Experiment gives AgAlS2 (I-42d) a volume of 20.80 Å³/atom (diffraction). chalcopyrite AgAlS₂ was studied in vdW-DF-C09, where its volume equals 21.1 A^3/atom.
LuGeBi (Cmcm) was studied in SevenNet-l3i5 (machine-learned potential), where its incompressibility equals 65 GPa.
Experimentally, Ag2FeSnS4 (hocartite, tetragonal, I-42m) has a density of 4.77 g/cm³. Within PBEsol, Ag₂FeSnS₄ (silver iron tin sulfide) (Fmm2) is found to have a unit-cell parameter a of 7.753 Å, a cell parameter along the b axis of 7.762 Å, a unit-cell edge length c of 11.60 Å, a density of 4.935 g/cm³, a mean nearest-neighbour (NN) spacing of 2.334 Å and a minimum distance from Sn to its nearest neighbors of 2.483 Å.
As measured, ZnMoO4 (P-1) at ambient pressure has a volume of 14.27 Å³/atom (diffraction). ZnMoO4 (I41/a) (at 4 GPa) was studied in HSE06, where its volume equals 10.9 A^3/atom.
Na2TlInCl4 (P2/m) was studied in r2SCAN (remark: doubtful), where its electron effective mass equals 0.62 m_e.
Within PET-OMat-S (machine-learned potential), RuRh₂Ga₃ intermetallic (P4/mmm) (remark: without LO-TO splitting) is found to have a highest Γ-point phonon frequency of 237 cm^-1.
Ge₅C₃ (Cm) (-1% biaxial strain in the (001) plane) was studied in LDA, where its electronic density of states near the Fermi level (within about 0.2 eV) equals 0.111 states/eV per atom, its strain energy Es equals 2.236 meV per atom and its average in-plane stress (σxx + σyy)/2 (tensile > 0) equals -2.291 GPa.
Within r2SCAN, YSc₂InN₄ (yttrium scandium indium nitride) (P4/mmm) (-1% biaxial strain in the (001) plane) is found to have a volume of 12.5 A^3/atom.
Within PBEsol, LiTaO₂ (lithium tantalum oxide) (P6₃/mmc) is found to have a static k value of 13.9.
Within PBEsol, RbMg₄SbBi₂ (P4/mmm) (remark: without LO-TO splitting) is found to have a highest Γ-point phonon frequency of 263 cm^-1.
Within r2SCAN, GeTiO4 (Cc) (+2% biaxial strain in the (100) plane, other dimensions held) is found to have a mean nearest-neighbour (NN) spacing of 1.747 Å, a minimum distance from O to its nearest neighbors of 1.734 Å and a maximum first-shell bond length around oxygen of 1.805 Å.
Within PET-OMat-S (machine-learned potential), KNaZn2Sb2 (P-3m1) (remark: without LO-TO splitting) is found to have a highest Γ-point phonon frequency of 195 cm^-1.
Within HISS+SOC, CaLaZnTaO6 (Cm) is found to have an electron effective mass of 1.61 m_e.
Within PBEsol+DMFT, MgAl₂TiO₆ (magnesium aluminum titanium oxide) (R3) is found to have a maximum PM-phase persistent d-shell moment of 0.000 μB and an instantaneous d-shell moment (maximum over sites) of 1.156 μB.
Cs₂HfCl₄Br₂ (C2/m) (+3% biaxial strain in the (100) plane) was studied in PBEsol, where its lowest optical phonon frequency at Γ (imaginary shown as negative) equals 33.10 cm^-1, its relative permittivity εr (electronic contribution, averaged over directions) equals 3.113 and its long-wavelength index of refraction (isotropic average) equals 1.764.
Within PBEsol, Cs2Hg3Hf2S8 (P-1) (remark: without LO-TO splitting) is found to have a highest Γ-point phonon frequency of 374 cm^-1.
Measurements on unstrained CdSe (sphalerite, F-43m) find a band gap of 1.7 eV (300 K, direct). zinc-blende CdSe (F4̄3m) (-3% uniaxial strain along [110]) was studied in N12, where its theoretical min. direct gap equals 0.490 eV.
RbNaLi2Te2 (P4mm) was studied in HSE06, where its electron effective mass equals 0.26 m_e.
MgHg2Te3 (Imm2) was studied in LDA, where its volume equals 33.2 A^3/atom.
ordered Mg₀.₂₅Cd₀.₂₅Zn₀.₅S (Amm2) was studied in PET-OMAD-S (machine-learned potential), where its shear modulus (VRH average) equals 17.26 GPa, its Hill-averaged Young's modulus equals 47.31 GPa, its Poisson's ratio (Hill) equals 0.371, its longitudinal wave velocity of the polycrystalline aggregate equals 4.790 km s⁻¹, its isotropic aggregate VS equals 2.171 km s⁻¹ and its Debye temperature derived from elastic moduli equals 258.4 K.
Within HSE12s, Ti2VRh9 (P-3m1) is found to have a theoretical electronic band gap of 0.00 eV.
NiAl₂ intermetallic (Fm3̄m) was studied in LDA, where its theoretical electronic band gap equals 0.00 eV.
Sr4GeSn (R-3m) was studied in mTASK, where its hole effective mass mh* harmonically averaged over directions equals 0.852 m_e.
Within LDA, Al4PAs3 (P-4m2) (remark: without LO-TO splitting) is found to have a highest Γ-point phonon frequency of 433 cm^-1.